With PBEsol, we obtain for Al9Tl3N2 [P-3m1] a volume per atom of 18.1 Å^3/atom. Calculations on Li2 Nb1 Se4 V1 [P-6m2] with r2SCAN yield a volume per atom of 17.7 Å^3/atom. Calculations on Nb4 Ti1 [C2/m] (ε = +1.6% along [100], all other strain components zero) with r2SCAN yield an average DOS within approximately ±0.2 eV of the Fermi level of 1.339 states/eV per atom, an energy relative to the unstrained structure of 2.999 meV per atom and an applied uniaxial stress (σ > 0 for tension) of 3.474 GPa. Calculations on As1 Cu1 N1 P1 [I212121] with PET-OMat-S (machine-learned potential) yield a lowest zone-center optical phonon frequency (negative if imaginary) of -85.08 1/cm. With HSE06, we obtain for Li8 O16 S1 Se3 [P2] a lowest photon energy hν with α ≥ 10 μm⁻¹ of 7.061 eV, a power reflection coefficient at 589 nm of 5.200 %, a refractive index n (λ = 589 nm) of 1.591, an imaginary refractive index (589 nm) of 0.000, a refractive index n (λ = 193 nm) of 1.849 and an imaginary refractive index (193 nm) of 0.040. Calculations on Ca1 F6 Li1 Lu1 [P3] (+1.6% [1-100] uniaxial strain) with PBEsol yield an energy relative to the unstrained structure of 0.539 meV per atom and an applied uniaxial stress (σ > 0 for tension) of 1.364 GPa. Calculations on S2 Ti1 [P63/mmc] with RPA@r2SCAN yield a heat of formation of -1.34 eV/atom. Experimentally, S2 Ti1 (P-3m1) has a formation enthalpy of -426.9 kJ/mol, or -1.475 eV/atom (powder, combustion calorimetry). With PBEsol, we obtain for Ag1 Cl6 Rb1 Ru1 [P312] (with the lattice vectors of KAgRuCl6) a maximum site-projected spin moment of 1.185 Bohr magnetons. With PET-OMat-S (machine-learned potential), we obtain for Bi1 Sc4 Se3 [Pmmm] (+2.4% [010] uniaxial strain) an energy relative to the unstrained structure of 5.526 meV per atom and an applied uniaxial stress (σ > 0 for tension) of 3.164 GPa. With PBEsol+SOC, we obtain for Fe6 In2 N1 [Fm-3m] a magnetic moment per atom of 1.11 μB per atom. With HSE06+D3(BJ), we obtain for Te2 V1 [R3m] (external pressure of 1.5 GPa) an average DOS within approximately ±0.2 eV of the Fermi level of 0.146 states/eV per atom, a spin polarisation near the Fermi level of 80.60 % and a maximum site-projected spin moment of 1.414 Bohr magnetons. With PET-OMAD-S (machine-learned potential), we obtain for Ag2 Ba1 Se2 Sn1 Te2 [Fmm2] a lowest zone-center optical phonon frequency (negative if imaginary) of -44.36 1/cm. Calculations on S2 Se2 V5 [C2/m] ((001)-plane biaxial strain: +1.2%) with PBEsol yield an average DOS within approximately ±0.2 eV of the Fermi level of 0.671 states/eV per atom, an energy relative to the unstrained structure of 3.356 meV per atom and a mean biaxial stress (tension positive) of 3.099 GPa. Calculations on Ag1 Au1 In2 [P3m1] (external pressure of 2 GPa) with PBEsol (remark: doubtful) yield a mean magnitude of the group velocity on the Fermi surface of 9.619 10⁵ m/s. Calculations on Br4 C6 O6 Ru2 [C2/m] (under +1.2% shear between [100] and [010]) with rVV10 (remark: doubtful) yield an electron band mass of 3.26 m0. Calculations on Cu1 Ge1 Pd2 [Fm-3m] (with the lattice vectors of Pd2CuSn) with TPSS yield an average DOS within approximately ±0.2 eV of the Fermi level of 0.584 states/eV per atom and a mean magnitude of the group velocity on the Fermi surface of 5.891 10⁵ m/s.